Simulation summary

Na2Ga2GeS6 (Fdd2) | AM05 | length of lattice vector a 12.540 angstrom | b-axis length 22.700 angstrom | unit-cell edge length c 7.446 angstrom [observed: a = 12.405, b = 22.73, c = 7.274 Å (single crystal, 293 K, single-crystal X-ray diffraction, on the paper's own axes)]
barium pentatitanate (BaTi5O11) (P21/c, no. 14) | r2SCAN0 | length of lattice vector a 7.495 angstrom | b-axis length 13.997 angstrom | unit-cell edge length c 9.887 angstrom | unit-cell angle β 130.26 degrees
monoclinic bismuth oxide | B3LYP | length of lattice vector a 5.922 angstrom | b-axis length 8.693 angstrom | unit-cell edge length c 7.672 angstrom | unit-cell angle β 113.38 degrees [observed: a = 5.849, b = 8.164, c = 7.504 Å (alpha, monoclinic, 300 K, synchrotron powder XRD, on the paper's own axes)]
MgAl2O4 spinel (Fd-3m) | revPBE+D3 | length of lattice vector a 8.105 angstrom [observed: a = 8.086 Å (spinel)]
fcc calcium (Fm-3m, no. 225) | DFT (r2SCAN) | length of lattice vector a 5.564 angstrom [observed: a = 5.582 Å (face-centered cubic, 298 K)]
α-ThSi2-type lanthanum disilicide | vdW-DF-cx | length of lattice vector a 4.293 angstrom | unit-cell edge length c 13.835 angstrom [observed: a = 4.31, c = 13.8 Å (β, α-ThSi2 type)]
RbSb (P212121, no. 19) | MS2 | length of lattice vector a 7.225 angstrom | b-axis length 7.406 angstrom | unit-cell edge length c 12.867 angstrom [observed: a = 7.197, b = 7.315, c = 12.815 Å (diffraction, on the paper's own axes)]
AlB2-type yttrium diboride | LAK | length of lattice vector a 3.313 angstrom | unit-cell edge length c 3.885 angstrom [observed: a = 3.304, c = 3.846 Å (AlB2 type)]
trigonal lithium hexafluorozirconate | rev-vdW-DF2 | length of lattice vector a 4.994 angstrom | unit-cell edge length c 4.666 angstrom [observed: a = 4.97, c = 4.66 Å]
vacancy-ordered double perovskite cesium tellurium iodide | PBE0 | length of lattice vector a 11.970 angstrom [observed: a = 11.7 Å (K2PtCl6 type, X-ray powder diffraction)]
erbium monosilicide (ErSi) (Cmcm, no. 63) | LAK | length of lattice vector a 4.250 angstrom | b-axis length 10.456 angstrom | unit-cell edge length c 3.803 angstrom [observed: a = 4.19, b = 10.35, c = 3.78 Å (diffraction, on the paper's own axes)]
Gd2CuO4 (I4/mmm) | HSE06+D3 | length of lattice vector a 3.853 angstrom | unit-cell edge length c 11.683 angstrom [observed: a = 3.89, c = 11.85 Å (tetragonal)]